Nb₂SC MAX phase by MACE-MPA-0 (machine-learned potential) => volume 13.9 Å³ per atom
rock-salt lead(II) selenide (Fm3̄m, no. 225) by RPBE => volume 31.0 Å³ per atom [observed: volume 28.45 Å³/atom (120 K, diffraction)]
GaBNSb (P3m1, no. 156), sheared by +3.6% between the [112̄0] and [11̄00] axes by GGA-PBE => electronic density of states near the Fermi level (within about 0.2 eV) 0.135 states/eV per atom
CaPb3I8, sheet, +0.75% biaxial strain in its plane by r2SCAN+rVV10 (remark: without LO-TO splitting) => highest-frequency Γ mode without LO–TO splitting 177 cm^-1
MoNi2Si6 (P-3m1), at 5 GPa by MACE-MPA-0 (machine-learned potential) (remark: doubtful: it relaxed to a cell whose proportions differ from the given one's by over 8%) => volume 13.6 Å³ per atom
Si₃Ge₅ (P4̄3m, no. 215), -1% (001) biaxial strain by GFN1-xTB (tight binding) (remark: without LO-TO splitting) => highest-frequency Γ mode without LO–TO splitting 334 cm^-1
delafossite ScCuO2 (R-3m), at 1.5 GPa by MACE-MPA-0+D3(BJ) (machine-learned potential) => volume 12.7 Å³ per atom [observed: ScCuO2 (R-3m) at ambient pressure: volume 12.75 Å³/atom (diffraction)]
Tm₂Ni₃B₂C₄ (Cmmm, no. 65) by GGA-PBE => formation enthalpy -0.21 eV/atom
TiYAl₂O₆ (P4/mmm, no. 123) by GGA-PBEsol => density ρ 4.920 g/cm³, mean distance to the closest neighbouring atom 1.963 Å, unit-cell parameter a 3.651 Å, c lattice constant 7.260 Å, average nearest-neighbor distance at the 12-coordinate Ti site 2.559 Å
Sr₂TiSnO₆ (Fm3̄m, no. 225), -2% (001) biaxial strain by rigid-ion Morse (force field) => energy difference ΔE with respect to the unstrained lattice 9.664 meV atom⁻¹, ⟨σ_∥⟩ (tension positive) -6.319 GPa
WMoSSe₃ (P3m1, no. 156) by GFN1-xTB (tight binding) => calculated smallest valence-to-conduction band gap at the same k-point 1.008 eV
CoAuAg₆In₄ (Cm, no. 8) by LDA => electronic density of states near the Fermi level (within about 0.4 eV) 0.499 states/eV per atom, spin polarisation near the Fermi level -32.11 %, maximum local spin moment 0.912 μ_B
ZnSe2O5 (C2/c) by GGA-PBEsol => CBM effective mass 0.79 mₑ
InB₃N₃As (P3m1, no. 156) by GGA-PBEsol => calculated energy band gap 0.00 eV
copper dialuminide (Cmmm, no. 65) by rev-vdW-DF2 => calculated energy band gap 0.00 eV [observed: CuAl2 (CuAl2 type, I4/mcm): band gap 0 eV (a metal, no gap)]
elemental silver by GGA-PBEsol => bulk modulus B 120 GPa [observed: bulk modulus 103 GPa (fcc, isothermal)]
CdZnTe₂ (P3m1, no. 156) by GGA-PBEsol (remark: without LO-TO splitting) => highest-frequency Γ mode without LO–TO splitting 174 cm^-1
TaWO₅ (Pmma, no. 51) by GGA-PBE => volume 12.7 Å³ per atom
BiGeSbTe₄ (I4̄m2, no. 119) by PET-OMAD-S (machine-learned potential) => lowest q = 0 optical phonon frequency ν_opt (minus sign if imaginary) -82.37 cm^-1
CoNiSi₂ (Pmc2₁, no. 26), +3% (010) biaxial strain by PET-OMAD-S (machine-learned potential) => volume 11.9 Å³ per atom
Sm₃MnAlS₇ (P6₃, no. 173) by GGA-PBE (remark: 4f levels left out) => calculated E_g sampled on the k-grid (possibly larger than the full-zone gap, set to 0 when less than 0.1 eV) 1.09 eV
ZrMoO5 (Pm), +1% biaxial strain in the (010) plane by GGA-PBEsol => unit-cell parameter a 3.961 Å, b-axis lattice constant 3.756 Å, c lattice constant 6.541 Å, density ρ 4.599 g/cm³, mean distance to the closest neighbouring atom 1.882 Å, d_min(O–first shell) 1.767 Å
NiPtCuAl (F4̄3m, no. 216) by PET-OMat-S (machine-learned potential) => formation enthalpy -0.46 eV/atom
Al₂GeSiO₇ (Cm, no. 8) by optB88-vdW => CBM effective mass 0.47 mₑ
bismuth telluride chloride (P6₃mc, no. 186), +4.5% biaxial strain in (0001), no Poisson relaxation by PBE+D3(BJ) (remark: without LO-TO splitting) => highest-frequency Γ mode without LO–TO splitting 172 cm^-1
CaCdCl₄ (P2/m, no. 10) by PBE+D3(BJ) (remark: doubtful) => directionally averaged hole effective mass (harmonic mean) 1.456 mₑ
Sn₉C (Cm, no. 8) by PET-OMAD-S (machine-learned potential) => lowest q = 0 optical phonon frequency ν_opt (minus sign if imaginary) 27.65 cm^-1
VTaTiC₃ (P3m1, no. 156) by SevenNet-l3i5 (machine-learned potential) => lowest q = 0 optical phonon frequency ν_opt (minus sign if imaginary) 121.9 cm^-1
HfSn₃O₈ (P4̄2m, no. 111) by r²SCAN => directionally averaged hole effective mass (harmonic mean) 1.308 mₑ
Ga5Al3Se8 (P3m1) by PET-OMAD-S+D3(BJ) (machine-learned potential) => C44 13.07 GPa
cobalt aluminide (Pmm2, no. 25), relaxed from a Pmm2 structure by r²SCAN => total magnetic moment per atom 0.59 μ_B/atom
LuYAl₂O₆ (Pmma, no. 51), Pmma atomic arrangement with 33% mixed pairs by SevenNet-l3i5 (machine-learned potential) => formation enthalpy -3.30 eV/atom